Computed values

NiSeO3 (space group #62), -3% biaxial strain in the (001) plane by GGA-PBEsol (remark: not the ground state) => volume per atom 10.2 Å3/atom
Ni2MnP (space group #123) by GGA-PBEsol (remark: doubtful: it relaxed to a cell whose proportions differ from the given one's by over 8%) => heat of formation -0.36 eV per atom
Cu4In3Sn2Sb (space group P3m1) by r2SCAN meta-GGA => DOS within ~0.2 eV of EF 0.337 states/eV per atom
AgCuBa2Sb2 (space group #187), +2% uniaxial strain along [11-20] by N12 => calculated electronic band gap 0.00 eV
As2O3 (space group #160), -3% uniaxial strain along [1-100] by rVV10 (remark: doubtful: it relaxed to a cell whose proportions differ from the given one's by over 8%) => calculated minimum direct band gap 2.610 eV [experimental value: unstrained As2O3 (monoclinic, P21/c): band gap 4.0 eV]
hexagonal HfB2 by WC => DOS within ~0.2 eV of EF 0.093 states/eV per atom
SnS2, 2D slab, +2% biaxial strain in its plane by DFT-LDA => ionization potential (IP) 7.06 eV
Ba3Hf2S7 (space group I4/mmm) by r2SCAN meta-GGA => heat of formation -2.21 eV per atom
NiTa2Ge2 (space group C2/m) by GGA-PBEsol => heat of formation -0.38 eV per atom
In2Si2O7 (space group C2/m), +0.8% uniaxial strain along [001] by GGA-PBEsol => volume per atom 12.1 Å3/atom [experimental value: unstrained In2Si2O7 (C2/m): volume 11.89 Å³/atom (300 K, diffraction)]
WTa2N3 (space group #143), -4.5% biaxial strain in the (0001) plane by r²SCAN+rVV10 => DOS within ~0.4 eV of EF 0.370 states/eV per atom
Au2ZnGeS2Se2 (space group Fmm2) by GGA-PBEsol => volume per atom 22.4 Å3/atom
MgCrF5 (space group C2/c), spins up-down-up-down by r²SCANh => magnetic moment 0.00 μB per atom
C4H6N2O4 (space group #2), at 2 GPa by r²SCAN+D3(BJ) => volume per atom 8.0 Å3/atom [experimental value: C4H6N2O4 (P-1) at ambient pressure: volume 9.08 Å³/atom (150 K, diffraction)]
V2CrS4Se2 (space group P3m1), +1.5% biaxial strain in the (0001) plane by PBEsol+DMFT => maximum long-time d-shell magnetic moment in the paramagnetic phase 0.513 μ_B, instantaneous d-shell moment (maximum over sites) 2.052 μ_B, quasiparticle mass enhancement 1.532
Al2Pd (space group #225), at 8 GPa by MS-B86bl => volume per atom 16.3 Å3/atom
CsY2Br7 (space group Cmmm) by GGA-PBEsol => volume per atom 35.0 Å3/atom
GaCu2YCa (space group #44) by MACE-MPA-0 (machine-learned potential) => heat of formation -0.32 eV per atom
Sr3N2 (space group R-3c) by HSE06 hybrid DFT => calculated minimum direct band gap 1.175 eV
GaFe (space group Pm-3m) by WC => DOS within ~0.4 eV of EF 1.103 states/eV per atom, spin polarisation of the electronic states near the Fermi level -57.64 %, highest spin moment of any atom 0.680 μ_B
Ag2CdSiSeTe3 (space group Cm), Cm order with 50% unlike pairs by rSCAN => calculated electronic band gap 0.59 eV
VS3 (space group #2) by rVV10 => heat of formation -0.75 eV per atom
La3NiAl3Ge2 (space group P-62m) by MACE-MPA-0 (machine-learned potential) => elastic stiffness coefficient c44 66.33 GPa, Poisson's ratio from the Hill-averaged bulk and shear moduli 0.285, longitudinal wave velocity of the polycrystalline aggregate 4.391 km s⁻¹, S-wave velocity of the polycrystalline material 2.408 km s⁻¹, θD^el 284.6 K
ordered Zr1.5Ti1.5CN2 (space group #25), -1.2% uniaxial strain along [010] by PET-OMAD-S (machine-learned potential) => volume per atom 10.8 Å3/atom
ScTlCs2Cl6 (space group #123) by PET-OMAD-S (machine-learned potential) => heat of formation -1.78 eV per atom
Co5Y2P2 (space group #123), -1.5% biaxial strain in the (001) plane by PBEsol+SOC => DOS within ~0.2 eV of EF 0.649 states/eV per atom, highest spin moment of any atom 0.325 μ_B, maximum magnitude of the site-projected orbital moment 0.023 μ_B
PbZr4SiN2 (space group #10), on the lattice of Ti4PbSiN2 by GGA-PBEsol => nearest-neighbor distance averaged over all atoms 2.270 Å, average Zr-site bond length (3 nearest neighbors) 2.145 Å
Ca2CuAgMnO2S2 (space group I-4m2) by GGA-PBEsol => DOS within ~0.2 eV of EF 0.373 states/eV per atom, spin polarisation of the electronic states near the Fermi level -61.25 %
Al6Cu2NiPt (space group #156) by AM05 (remark: doubtful: it includes the strain energy of another functional's geometry) => heat of formation -0.49 eV per atom
Cu4Zn2Ni (space group #160), on the lattice of NiAg2Cu4 by optPBE-vdW => DOS within ~0.2 eV of EF 0.459 states/eV per atom
tetragonal Cu2BaS2, -1.5% uniaxial strain along [110] by PET-MAD-S 1.6 (machine-learned potential) => volume per atom 18.9 Å3/atom [experimental value: unstrained Cu2BaS2 (Pnma): volume 19.51 Å³/atom (diffraction)]
MoTiTa2Si4 (space group #25), +1% uniaxial strain along [010] by r2SCAN meta-GGA => calculated electronic band gap 0.00 eV